crystal  symmetry  case  method  remark  result  experiment
MnFeNi  #156  -  MEAM (force field)  -  lowest zone-centre optic mode frequency (negative when imaginary) 94.45 1/cm  -
HfZr2CN2  #156  -2.4% uniaxial deformation along [0001]  PBEsol  -  near-Fermi-level density of states (DOS, window half-width ≈ 0.2 eV) 0.281 states/eV per atom; E_strained − E_unstrained 8.584 meV per atom; uniaxial normal stress (compression negative) -9.533 GPa  -
ZrNb2N3  #71  -2.4% equibiaxial strain in (100)  LDA (VWN)  -  near-Fermi-level density of states (DOS, window half-width ≈ 0.2 eV) 0.401 states/eV per atom  -
InCu7O4  #12  -  MACE-MPA-0 (machine-learned potential)  -  B0 66 GPa  -
Au4In7Sb  Amm2  -1.5% uniaxial strain along [010]  PBEsol  doubtful  near-Fermi-level density of states (DOS, window half-width ≈ 0.4 eV) 0.323 states/eV per atom  -
In3AlGa2P6  #157  -1% equibiaxial strain in (0001)  PET-OMat-S (machine-learned potential)  -  atomic volume 23.2 A^3/atom  -
TaTi3Zn2Si2  #63  -  PBEsol  -  near-Fermi-level density of states (DOS, window half-width ≈ 0.4 eV) 0.591 states/eV per atom; energy difference ΔE with respect to the Fmm2 ordered configuration -22.20 meV per atom  -
LaNi4Ga  P-6m2  -  MACE-MPA-0 (machine-learned potential)  -  formation energy per atom -0.42 eV atom⁻¹  -
wurtzite AlP  P63mc  -1% uniaxial strain along [1-100]  PBEsol  -  atomic volume 20.4 A^3/atom  -
monoclinic Ga2Se3  -  -1.5% equibiaxial strain in (100)  PBE  -  E_strained − E_unstrained 3.237 meV per atom; half-trace of the in-plane stress tensor (compression negative) -1.173 GPa  -
schafarzikite-type CoSb2O4  -  -  PBE+U  -  a 8.571 Å; unit cell dimension c 6.106 Å  a = 8.493, c = 5.924 Å (300 K, neutron powder diffraction)
RuNiBi2  #164  -0.8% equibiaxial strain in (0001)  PBE  -  strain perpendicular to the (0001) plane 0.750 %  -
ZrSSe  -  sheet  PBE  -  mean in-plane stiffness (2D Young's modulus) 66.23 N/m  -
HfTi2Ni2Si3  Pm  +3% biaxial strain in the (001) plane  PET-OMat-S (machine-learned potential)  -  atomic volume 15.0 A^3/atom  -
Ni5S8  #12  -  r2SCAN  -  near-Fermi-level density of states (DOS, window half-width ≈ 0.4 eV) 0.542 states/eV per atom  -
TiPtSi4  #166  -  PBEsol  -  formation energy per atom -0.42 eV atom⁻¹  -
InGaS2  #160  -  PBE+D3(BJ)  -  atomic volume 23.6 A^3/atom  -
Eu2NiIn8  #123  -  PBE+U  -  calculated k-mesh bandgap (can be wider than the actual bandgap, values under 0.1 eV given as 0) 0.00 eV  -
SrGeMoO6  #149  -2.25% equibiaxial strain in (11-20)  PET-OMAD-S+D3(BJ) (machine-learned potential)  -  E_strained − E_unstrained 5.942 meV per atom; half-trace of the in-plane stress tensor (compression negative) -3.230 GPa  -
TaSi5C6  P3m1  -  PET-OMat-S (machine-learned potential)  doubtful: the cell is unstable against strain in DFT  arithmetic mean of the Voigt and Reuss shear moduli 131.2 GPa; Young's modulus (Voigt–Reuss–Hill average) 323.5 GPa; stiffness matrix element C11 422.2 GPa; stiffness matrix element C12 100.3 GPa; stiffness matrix element C13 75.05 GPa; stiffness matrix element C33 474.7 GPa  -
Sc2CS  #156  -  PBE  -  me* 1.21 mₑ  -
CuAg2TeS3I  #8  -  mBJ  doubtful  me* 0.47 mₑ  -
MgZnSnSiO6  R3  -  PBE0@PBE  -  calculated band gap Eg 5.16 eV  -
CrNi3  #166  -  PBE  -  near-Fermi-level density of states (DOS, window half-width ≈ 0.2 eV) 1.516 states/eV per atom; ⟨vF⟩ 2.427 10⁵ m/s; spin polarization P close to the Fermi level -27.46 %; maximum local spin moment 0.437 Bohr magnetons  -
SrTiNi2Zn  #38  -2% equibiaxial strain in (001)  r2SCAN  -  maximum distance from Sr to its first-shell neighbors 3.429 Å; strain perpendicular to the (001) plane 2.123 %  -
Pb2ZrTiO6  #123  -  PBE  -  calculated band gap Eg 1.68 eV  -
PbPdO2  #74  -  PBE  -  formation energy per atom -0.78 eV atom⁻¹  -
Pb4SSe3  #25  -  GLLB-SC  doubtful  me* 0.18 mₑ  -
SiGe  #156  +2% equibiaxial strain in (10-10)  PET-MAD-S 1.6 (machine-learned potential)  -  E_strained − E_unstrained 8.884 meV per atom; half-trace of the in-plane stress tensor (compression negative) 3.133 GPa  -
Mg2SO  #123  -  PBE  -  atomic volume 14.1 A^3/atom  -
Ga7AlAs8  #115  -  PBE+D3  doubtful: it includes the strain energy of another functional's geometry  formation energy per atom -0.37 eV atom⁻¹  -
K5CuSb2  R-3m  +2.4% biaxial strain in the (0001) plane  r2SCAN+D3(BJ)-ATM  -  atomic volume 36.4 A^3/atom  -